We ran r²SCAN+rVV10 on Ge1 Mg4 Te5 (space group R3̄m, No. 166) and found that its theoretical density is 5.10 g/cm3, its energy above the lowest-energy combination of other phases is 50 meV per atom and its cohesive energy is 3.17 eV atom⁻¹.
When B1 O1 Y3 (space group C2/m, No. 12) is calculated with PBEsol, the bulk modulus B is 77 GPa.
When LuCu6Ta7O22 (space group C2) is calculated with r²SCAN+U, the theoretical density is 8.32 g/cm3 and the energy above the lowest-energy combination of other phases is 43 meV per atom.
We ran r²SCAN on Fe2Co7Al2B8 (space group Immm) and found that its maximum local moment m_max is 1.90 μB, its μ0M is 0.00 T, its absolute spin polarisation at the Fermi level is 0.00 % and its energy of the lowest non-ferromagnetic order relative to the ferromagnetic state is -22 meV per magnetic atom.
When Pt3 Se3 Te1 (space group R3m, No. 160) (spin-orbit: if heavy) is calculated with the bands' velocities (r²SCAN, with PBEsol's spin-orbit correction), the bare plasma frequency from the r2SCAN functional, after any correction for spin-orbit effects is 3.44 eV.
When ScAsTe (space group Pnma) is calculated with r²SCAN, the formation enthalpy is -1.10 eV atom⁻¹.
When Mg3 Sn2 (space group R3̄c, No. 167) is calculated with r²SCAN, the theoretical density is 4.11 g/cm3, the energy above the lowest-energy combination of other phases is 86 meV per atom, the cohesive energy is 2.48 eV atom⁻¹ and the DOS at the Fermi level is 0.16 per eV per atom.
We ran r²SCAN on Ge1 Sn1 Te2 (space group P2/m, No. 10) and found that its formation enthalpy is -0.15 eV atom⁻¹.
We ran r²SCANh on perovskite cadmium metatitanate (space group Pnma, No. 62) (remark: without LO-TO splitting) and found that its highest phonon wavenumber at q = 0 (without LO–TO splitting) is 801 cm⁻¹. In the lab, CdTiO3 (R-3) shows a highest zone-centre phonon of 694 cm⁻¹ (powder, Raman spectroscopy).
When Al1 Be3 Co4 (space group Im3̄m, No. 229) is calculated with r²SCAN, the theoretical density is 6.46 g/cm3, the energy above the lowest-energy combination of other phases is 65 meV per atom, the cohesive energy is 4.44 eV atom⁻¹ and the DOS at the Fermi level is 0.75 per eV per atom.
We ran HSE06 on La1 Mo3 O6 (space group P1̄, No. 2) and found that its calculated smallest direct gap is 1.71 eV, its theoretical density is 6.80 g/cm3 and its energy above the lowest-energy combination of other phases is 27 meV per atom.
We ran r²SCAN on Al1 Se1 Y1 (space group P4/nmm, No. 129) and found that its V/N is 23.7 Å3/atom.
When vanadium(IV) oxide (space group I4/m, No. 87) is calculated with r²SCAN, the bulk modulus B is 103 GPa. Measurements on VO2 (monoclinic M1, P21/c) find a bulk modulus of 213 GPa (300 K, high-pressure powder XRD).
We ran r²SCAN+U on the (010) surface of CrO(OH) (space group Pmn21) and found that its γ_surf is 1.18 J/m2.
When a (112̄0)-oriented surface of Cs1 P2 S6 Sb1 (space group P3, No. 143) is calculated with r²SCAN+rVV10 (remark: perhaps lowered by a distortion), the γ_surf is 0.22 J/m2.
When In2 Ni1 Sr6 (space group P6̄2m, No. 189) is calculated with PBEsol, the bulk modulus B is 24 GPa.
When Ca1 O6 Pt3 (space group Cmmm, No. 65) (gap: HSE06, wavelength: 203, period: 100, width: 30, height: 150) is calculated with Meep, on r²SCAN with the gap of HSE06, the extinction ratio of the wire-grid polarizer at 203 nm is 38.9 dB and the TM transmittance of the wire grid at 203 nm is 31 %.
We ran r²SCAN with independent particles and HSE06's gap on Lu1 Nb1 O3 (space group Amm2, No. 38) and found that its variation of the optical absorption onset with polarisation is 1.99 eV, its ion-clamped dielectric constant within the independent-particle approximation (IPA) is 6.72, its theoretical maximum solar cell efficiency for a film 500 nm thick is 17.1 % and its optical absorption coefficient α at 589 nm is 0.00 per μm.
When a (0001)-oriented surface of Ru4 Sn1 Ta2 Zn1 (space group R3̄m, No. 166) is calculated with r²SCAN, the γ_surf is 2.64 J/m2.
We ran r²SCAN on Mg5 Mo2 O30 Sr10 W3 (space group I4/m, No. 87) and found that its formation enthalpy is -2.97 eV atom⁻¹.
When Ge1 Pt1 S1 (space group Pca2₁, No. 29) (temperature: 300, grain: 20) is calculated with r²SCAN+rVV10, the lattice thermal conductivity along the most conductive direction at room temperature (BTE, r2SCAN) is 29.07 W/m-K, the Tr(κL)/3 of the isotopically pure material at room temperature (BTE, r2SCAN functional) is 26.76 W/m-K, the four-phonon contribution to the total scattering rate of heat-carrying phonons at room temperature (BTE, r2SCAN) is 3.1 %, the phonon mean free path at 50% cumulative lattice thermal conductivity at room temperature (BTE, r2SCAN) is 154.6 nm, the lattice thermal conductivity along the a axis at room temperature from the Boltzmann transport equation with r2SCAN is 26.09 W/m-K and the κph(300 K) parallel to b from the Peierls–Boltzmann equation at the r²SCAN level is 21.95 W/m-K.
We ran r²SCAN on Al1 Zr3 (space group Pm3̄n, No. 223) (remark: the magnetic order is undecided) and found that its maximum local moment m_max is 0.06 μB, its μ0M is 0.05 T, its absolute spin polarisation at the Fermi level is 36 % and its energy of the lowest non-ferromagnetic order relative to the ferromagnetic state is 2 meV per magnetic atom.
When Ga2 P1 Se1 (space group R3m, No. 160) is calculated with r²SCAN+rVV10, the V/N is 22.3 Å3/atom.
When Mn7 O16 Ru1 (space group Cmmm, No. 65) is calculated with r²SCAN+U (remark: the magnetic order is undecided), the maximum local moment m_max is 2.57 μB, the μ0M is 0.05 T and the absolute spin polarisation at the Fermi level is 92 %.
When Fe3Co3Rh2 (space group P4/mmm) is calculated with r²SCAN, the net spin moment is 2.12 Bohr magnetons per atom.
When Be3 Ru1 (space group Pnma, No. 62) is calculated with Meep, on r²SCAN with the gap of HSE06, the dense-line contrast of the mask is 94.4 % and the mask-induced best-focus difference between two pitches is 6.3 nm.
We ran r²SCAN, for the best-conducting or the mean polarisation on NiRh3Si8 (space group Pm-3m) (remark: above a zero of ε1 at 0.57 eV that is too damped to count) and found that its first plasmon energy Ep (best-conducting or mean polarisation) is 20.56 eV.
When Ag2MgSnSe4 (space group I-4) is calculated with r²SCAN, the calculated electronic band gap is 0.76 eV.
We ran r²SCAN on TiGeO4 (space group P21/c) and found that its V/N is 9.9 Å3/atom.
We ran HSE06 on Ag1 Au1 Cu1 Te6 Y3 (space group P3m1, No. 156) and found that its formation enthalpy is -1.09 eV atom⁻¹.
We ran HSE06 on B2 Ca1 Ge2 O6 (space group R3̄, No. 148) (remark: without LO-TO splitting) and found that its highest phonon wavenumber at q = 0 (without LO–TO splitting) is 1256 cm⁻¹.
We ran r²SCAN on C3 Mo3 Sc1 (space group Pm3̄m, No. 221) and found that its net spin moment is 0.00 Bohr magnetons per atom.